Simulation summary

cubic FeLaS3 (space group Pm-3m)
functional: DFT-LDA
E_f: -1.26 eV per atom

Al4SeS3 (space group P-3m1), P-3m1 order with 0% unlike pairs
functional: PBE+D3(BJ)
cell volume per atom: 22.2 Å³ per atom

cubic Co2GePd (space group Fm-3m)
functional: GGA-PBE
magnetization M: 0.68 Bohr magnetons per atom

tetragonal HfO6Pb2Sn (space group I4/m)
functional: GGA-PBEsol
E_f: -2.09 eV per atom

PdNi (space group R-3m)
functional: r2SCAN meta-GGA
remark: doubtful: it includes the strain energy of another functional's geometry
relative energy E_rel (reference: C2/m structure): 12.90 meV/atom

InGaAl2N4 (space group I-4), +2.4% uniaxial strain along [100]
functional: DFT-LDA
static k value: 9.9

monoclinic F6LuSc (space group P2/m)
functional: GGA-PBE
computed E_gap: 4.96 eV

rhombohedral Ag3Br2Cl2Cu (space group R-3m), at a pressure of 2 GPa
functional: DFT-LDA
cell volume per atom: 18.7 Å³ per atom

TiSe (space group P63/mmc), +2.4% biaxial strain in the (0001) plane
functional: GGA-PBEsol
cell volume per atom: 17.0 Å³ per atom
experimental value: unstrained TiSe (P63/mmc): volume 17.06 Å³/atom (diffraction)

monoclinic MoW2Zr (space group P2/m)
functional: SCAN
computed E_gap: 0.00 eV

CrB-type YbSi (space group Cmcm)
functional: r2SCAN meta-GGA
b-axis length: 10.49 Å
crystal density: 7.669 g/cm³
experimental value: density 8.169 g/cm³ (X-ray)

monoclinic AlGaIn4P6 (space group Cm)
functional: PET-MAD-S 1.6 (machine-learned potential)
cell volume per atom: 23.8 Å³ per atom

rhombohedral GaInS3 (space group R3c), applied [11-20]–[1-100] shear of +4.5%
functional: GGA-PBE
energy relative to the unstrained structure: 2.875 meV/atom
σ_shear: 0.975 GPa

rhombohedral MoWZn12 (space group R-3m), (0001)-plane biaxial strain: -3%
functional: PW91
remark: doubtful
electronic DOS in a window of about ±0.4 eV centered on the Fermi energy: 0.368 states/eV per atom
spin polarization near the Fermi level: -13.45 %

orthorhombic KLaO6Ti2 (space group Amm2)
functional: GGA-PBE
remark: doubtful
directionally averaged hole effective mass (harmonic mean): 1.279 m₀

zinc blende MnN, (110)-plane biaxial strain: +2%, cell clamped out of plane
functional: r2SCAN meta-GGA
remark: without LO-TO splitting
top zone-centre optical mode: 519 cm⁻¹

3C-CSi, +1.5% strain along [110], no Poisson relaxation
functional: HSE06 hybrid DFT
computed direct band gap: 5.597 eV
experimental value: unstrained CSi (3C, F-43m): smallest direct gap 6.0 eV (298 K)

spinel Cr2O4Zn, (001)-plane biaxial strain: -2.4%
functional: optB86b-vdW+U
remark: not the ground state
computed E_gap: 2.80 eV

rhombohedral AlLaO3
functional: GGA-PBEsol
static k value: 26.7
experimental value: static permittivity 24 (perovskite, 300 K, length-dependent impedance measurement)

cubic ClF6PbRb2 (space group Fm-3m)
functional: PET-MAD-S 1.6 (machine-learned potential)
remark: without LO-TO splitting
top zone-centre optical mode: 494 cm⁻¹

trigonal Al10MoW (space group P312), +0.5% uniaxial strain parallel to [1-100]
functional: PET-MAD-S 1.6 (machine-learned potential)
cell volume per atom: 15.1 Å³ per atom

orthorhombic AlAs4Ga3 (space group Pmm2)
functional: SevenNet-l3i5 (machine-learned potential)
cell volume per atom: 23.8 Å³ per atom

trigonal Au5CuSn6 (space group P-3m1), (0001)-plane biaxial strain: +0.8%
functional: r2SCAN meta-GGA
computed E_gap: 0.00 eV

tetragonal AlAs4GaIn2 (space group P-42m)
functional: GGA-PBE
crystal density: 4.911 g/cm³
average nearest-neighbor distance ⟨d_NN⟩: 2.544 Å
lattice parameter a: 5.948 Å
cell parameter along the c axis: 5.983 Å
avg. NN distance at the As site (4 neighbors): 2.583 Å